Calculated properties

Fe₄GaAlSn₂ [Pmmm] by PBEsol -> net moment 0.08 μB per atom
VFe₂Cu [I4̄m2] by PBEsol (remark: doubtful) -> net moment 0.64 μB per atom
BaZrO₃ (barium zirconium oxide) [Imma] by optPBE-vdW -> volume 15.2 Å³ per atom [experimental value: BaZrO3 (Pm-3m): volume = 14.73 Å³/atom (diffraction)]
Ba₃NiO₄ [I4/mmm] by HSE06 -> energy of formation -2.17 eV per atom
Co₃MgC [Pm3̄m], fixed Co₃ZnC cell by MACE-MPA-0 (machine-learned potential) -> lowest optical phonon at the zone centre (negative if imaginary) 133.6 cm⁻¹
Sc3WO [Pm-3m] by HSE06 -> density of states within about 0.2 eV of the Fermi level 0.513 states/eV per atom
SrZn₂P₄ [I4/mmm] by r2SCAN -> density of states within about 0.2 eV of the Fermi level 0.266 states/eV per atom
CSi₁₁ [P4̄m2] by r2SCAN -> lowest optical phonon at the zone centre (negative if imaginary) 102.6 cm⁻¹, mean lattice thermal conductivity at 300 K 32.42 W/(m K), lattice thermal conductivity across the c axis at 300 K 33.50 W/(m K), lattice thermal conductivity along the c axis at 300 K 30.25 W/(m K), mean lattice thermal conductivity at 300 K with a single isotope of each element 33.16 W/(m K)
zinc-blende mercury(II) sulfide, uniaxial strain ε = +0.5% along [001] by optPBE-vdW -> volume 27.5 Å³ per atom [experimental value: unstrained HgS (F-43m): volume = 25.05 Å³/atom (diffraction)]
Cd3HgZn2Te6 [Cm], +3% biaxial strain in the (100) plane by r2SCAN -> energy relative to the unstrained cell 8.074 meV/atom, mean in-plane stress, positive in tension 1.274 GPa
Nb₂W₂RuC₅ [P3m1] by PBEsol -> lowest optical phonon at the zone centre (negative if imaginary) 84.73 cm⁻¹, resistivity from phonons at 300 K (in the basal plane) 23.68 μΩ cm, resistivity from phonons at 300 K (along c) 275.9 μΩ cm, electron-phonon coupling constant λ 0.329, electrons' mean free path at 300 K 5.365 nm
tetragonal PdO [P42/mmc], +3% uniaxial strain along [001] by r2SCAN0 -> volume 12.3 Å³ per atom [experimental value: unstrained PdO (P42/mmc): volume = 12.23 Å³/atom (diffraction)]
BN (boron nitride) [F4̄3m], uniaxial strain ε = +1.2% along [111] by r2SCAN -> volume 6.0 Å³ per atom [experimental value: unstrained BN (F-43m): volume = 5.91 Å³/atom (diffraction)]
CaMg₂Ag₃ [P4/mmm] by PET-OMat-S (machine-learned potential) -> energy of formation -0.25 eV per atom
Ag₂HgGeTe₂Se₂ [C2] by PBEsol+D3(BJ) (remark: doubtful: it includes the strain energy of another functional's geometry) -> energy of formation -0.02 eV per atom
KNCO [R3m] by PBE0 -> calculated band gap 6.54 eV
BeCN₂ [I4̄m2], (001)-plane biaxial strain: +4.5%, cell clamped out of plane by r2SCAN -> mean distance to the nearest neighbour 1.373 Å, shortest distance from N to its first shell of neighbours 1.229 Å, longest distance from N to its first shell of neighbours 1.229 Å
Ca₂PtB [R3m] by rSCAN (remark: doubtful) -> mean Fermi velocity 3.759 10⁵ m/s
Rb₂GaScO₄ [P2/m], fixed K₂GaScO₄ cell by PBEsol -> calculated band gap 3.25 eV
NbMo₅ [Cmmm] by HSE06 (remark: without LO-TO splitting) -> top optical phonon 282 cm⁻¹
KIBr₂ [P6₃/mmc] by HISS -> calculated smallest direct gap 3.454 eV, hole mass (harmonic mean over directions) 1.962 m_e, shear modulus (Hill average) 1.24 GPa, Young's modulus (Hill average) 3.55 GPa, elastic constant C11 8.68 GPa, elastic constant C12 5.48 GPa
GaAl2As3 [P3m1], +2% biaxial strain in the (10-10) plane, other dimensions held by r2SCAN -> calculated band gap 1.28 eV
ordered Cd₀.₂₅Hg₀.₇₅Te [I4̄2m] by r2SCAN -> density 7.161 g/cm³, mean distance to the nearest neighbour 2.844 Å, lattice constant a 6.572 Å, lattice constant c 13.15 Å, mean distance from the Cd site to its 4 nearest neighbours 2.841 Å
Ba₂SrS₃ [P3̄m1] by WC -> lowest optical phonon at the zone centre (negative if imaginary) 68.98 cm⁻¹
KLa₂FeO₆ [R3̄] by r2SCAN -> hole mass (harmonic mean over directions) 1.841 m_e, largest spin moment on one atom 2.521 μB
Hf₃Nb₅Ru₄ [I4/mmm], uniaxial strain ε = -2% along [001] by HSE06 -> volume 17.1 Å³ per atom
Ga2AlSb3 [P3m1] by PBEsol on HSE06 bands + SOC -> electron mobility at 300 K (mean over directions) 19670 cm²/(V s), electron mobility at 300 K (in the basal plane) 20480 cm²/(V s), electron mobility at 300 K (along c) 18050 cm²/(V s)
Ba₃SrGe₂S₈ [Pm] by SG4 -> hole mass (harmonic mean over directions) 0.562 m_e
HfRu₂As₂ [I4/mmm], fixed HfRu₂P₂ cell by LAK -> calculated band gap 0.00 eV
Mg₄PtAgGe₂ [P6̄m2] by r2SCAN+SOC -> energy of formation -0.27 eV per atom
SnGe₃SeS₂Te [Pm] by rVV10 -> calculated band gap 0.60 eV
MoP₂ (molybdenum diphosphide) [C2/m], external pressure of 12 GPa by HSE06 -> density of states within about 0.2 eV of the Fermi level 0.105 states/eV per atom